Simulation summary

Q: What does r²SCAN give for Ag<sub>2</sub>As [P4/nmm]?
A: The calculated band gap E<sub>g</sub> is 0.00 eV.

Q: What does r²SCAN give for LaSc2In [P4/mmm] (on the lattice of LaY2In)?
A: The calculated band gap E<sub>g</sub> is 0.00 eV.

Task: estimate the HSE result for KNaO [R3m].
Answer: calculated band gap E<sub>g</sub> 2.85 eV

Task: estimate the DSH result for InAl3P2Sb2 [Cm] (+2.25% shear strain between [010] and [001]).
Answer: calculated band gap E<sub>g</sub> 1.37 eV

Q: What does SCAN0 give for InLaTe<sub>2</sub> [R3m] (uniaxially strained by -1% along [11-20])?
A: The calculated band gap E<sub>g</sub> is 1.68 eV.

Task: estimate the evGW@r2SCAN result for AuC<sub>2</sub>K [P4/mmm].
Answer: calculated band gap E<sub>g</sub> 4.20 eV

Q: What does DFT-LDA give for MgSn<sub>2</sub> [P-62m] (lattice fixed to that of MgIn<sub>2</sub>)?
A: The calculated band gap E<sub>g</sub> is 0.00 eV.

Q: What does DD-RSH-CAM give for KGaPH [P3m1]?
A: The calculated band gap E<sub>g</sub> is 3.10 eV.

Q: What does PBEsol+DMFT give for AlCaNi<sub>2</sub> [R-3m]?
A: The calculated band gap E<sub>g</sub> is 0.00 eV.

Q: What does HSE give for CHf<sub>2</sub>N<sub>4</sub> [P-3m1]?
A: The calculated band gap E<sub>g</sub> is 3.53 eV.

Task: estimate the HSE result for AlCuTa [Imma].
Answer: calculated band gap E<sub>g</sub> 0.00 eV

Q: What does GGA-PBEsol give for BaFe2PAs [I4mm] (+1.5% uniaxial strain along [100])?
A: The calculated band gap E<sub>g</sub> is 0.00 eV.

Q: What does HSE give for MoP [P-6m2] (shear strain of +2.4% between the [11-20] and [0001] directions)?
A: The calculated band gap E<sub>g</sub> is 0.00 eV.
Measurements on unstrained MoP (P-6m2) find a band gap of 0 eV (a metal, no gap).

Task: estimate the r2SCANh result for Cs<sub>2</sub>F<sub>4</sub>O<sub>2</sub>Os [C2/m].
Answer: calculated band gap E<sub>g</sub> 2.71 eV

Q: What does HSE give for B2 AlCo (biaxially strained by +3% in the (111) plane)?
A: The calculated band gap E<sub>g</sub> is 0.00 eV.
Measurements on unstrained AlCo (Pm-3m) find a band gap of 0 eV (metallic, no gap).

Q: What does r²SCAN give for ordered Cd<sub>0.25</sub>Zn<sub>0.75</sub>Te [P-4m2] (biaxially strained by +1.6% in the (001) plane)?
A: The calculated band gap E<sub>g</sub> is 1.48 eV.

Task: estimate the EV93 result for InGa2Al3Sb6 [P3m1] (+1% biaxial strain in the (11-20) plane).
Answer: calculated band gap E<sub>g</sub> 0.30 eV

Q: What does HSE give for AgNO3 [R-3c]?
A: The calculated band gap E<sub>g</sub> is 3.37 eV.

Q: What does HSE give for ordered GaSb<sub>0.4</sub>As<sub>0.6</sub> [I-4m2]?
A: The calculated band gap E<sub>g</sub> is 0.82 eV.
Experiment gives GaSb0.4As0.6 (alloy, F-43m) a band gap of 0.95 eV (298 K, E0 transition; flash-evaporated films and bulk samples, optical measurement).

Task: estimate the GGA-PBEsol result for AgRbS<sub>4</sub>Sc<sub>2</sub> [P-6m2] (lattice fixed to that of RbKSc<sub>2</sub>S<sub>4</sub>).
Answer: calculated band gap E<sub>g</sub> 1.55 eV

Task: estimate the r2SCAN+D3(BJ) result for ClSV [C2/m].
Answer: calculated band gap E<sub>g</sub> 0.59 eV

Task: estimate the PBE0 result for BMg<sub>3</sub>N<sub>3</sub> [P4/mmm].
Answer: calculated band gap E<sub>g</sub> 1.96 eV

Q: What does LAK give for MgOSr<sub>3</sub> [Pm-3m]?
A: The calculated band gap E<sub>g</sub> is 0.00 eV.

Q: What does AM05 give for LaNi<sub>4</sub>Zn<sub>2</sub> [I4/mmm]?
A: The calculated band gap E<sub>g</sub> is 0.00 eV.